Computed values

Within DFT (PBE), cubic BiFeSrPbO₆ (F4̄3m) (remark: not the ground state) is found to have a highest spin moment of any atom of 2.441 Bohr magnetons.
tetragonal CrIrSr₂O₆ (P4/mmm) was studied in PBE+U, where its highest spin moment of any atom equals 2.790 Bohr magnetons.
As measured, unstrained MnGeO3 (R-3) has an ordered moment of 4.6 μB (for Mn, 4.2 K, time-of-flight neutron powder diffraction). manganese metagermanate ilmenite (-1.2% uniaxial strain along [0001]) was studied in DFT (LDA), where its highest spin moment of any atom equals 4.332 Bohr magnetons.
orthorhombic GaCrPb₂O₅ (Ima2) was studied in PBE+U, where its highest spin moment of any atom equals 2.940 Bohr magnetons.
Within PBE+U, Cd2CrO4 (Pbam) is found to have a highest spin moment of any atom of 2.140 Bohr magnetons.
Within PBE+U, monoclinic V₂TlNaO₆ (C2/c) is found to have a highest spin moment of any atom of 0.000 Bohr magnetons.
Within DFT (r2SCAN), orthorhombic FeCr₂F₉ (Cmcm) is found to have a highest spin moment of any atom of 4.270 Bohr magnetons.
cubic Mn₂Lu₂O₇ (Fd3̄m) was studied in HSE03, where its highest spin moment of any atom equals 2.672 Bohr magnetons.
trigonal MnHgS₂ (P3m1) was studied in AM05 (remark: not the ground state), where its highest spin moment of any atom equals 4.343 Bohr magnetons.
orthorhombic VKF₄ (Pmmn) was studied in PBE+U, where its highest spin moment of any atom equals 1.890 Bohr magnetons.
Within PBE+U, triclinic NiAg₃B₃O₇ (P1̄) is found to have a highest spin moment of any atom of 1.800 Bohr magnetons.
Within PBE+U, monoclinic LaSVO₆ (C2/c) is found to have a highest spin moment of any atom of 1.850 Bohr magnetons.
Within PBE+U, La3Fe5ZrO14 (P321) is found to have a highest spin moment of any atom of 4.230 Bohr magnetons.
Sr4V3RuO12 (Im-3m) was studied in DFT (r2SCAN), where its highest spin moment of any atom equals 1.120 Bohr magnetons.
cubic CrBa₂AsO₆ (Fm3̄m) was studied in DFT (r2SCAN), where its highest spin moment of any atom equals 2.820 Bohr magnetons.
orthorhombic Mn₄MoSiC (Cmc2₁) was studied in DFT (PBE), where its highest spin moment of any atom equals 2.650 Bohr magnetons.
hexagonal CrRbGeO₄ (P6₃) was studied in PBE+U, where its highest spin moment of any atom equals 2.850 Bohr magnetons.
Ni5SiAs3 (C2/c) was studied in DFT (PBE), where its highest spin moment of any atom equals 0.000 Bohr magnetons.
Within DFT (PBEsol), Bi2FeAlO6 (P4/mmm) (remark: doubtful) is found to have a highest spin moment of any atom of 1.921 Bohr magnetons.
Within HSE03, cubic VPbO₃ (spins ferromagnetic) is found to have a highest spin moment of any atom of 0.929 Bohr magnetons.
CaV4Ag3O12 (Im-3) was studied in PBE+U, where its highest spin moment of any atom equals 0.750 Bohr magnetons.
orthorhombic vanadium monotelluride (Cmcm) was studied in WC (remark: doubtful: it relaxed to a cell whose proportions differ from the given one's by over 8%), where its highest spin moment of any atom equals 2.301 Bohr magnetons.
Experimentally, NiO (R-3m) has an ordered moment of 2 μB (rhombohedral, for Ni, neutron diffraction). rhombohedral nickel oxide (R3̄m) was studied in LAK, where its highest spin moment of any atom equals 1.602 Bohr magnetons.
trigonal WMnSb₂ (P3̄m1) (at 3 GPa) was studied in DFT (PBEsol), where its highest spin moment of any atom equals 2.689 Bohr magnetons.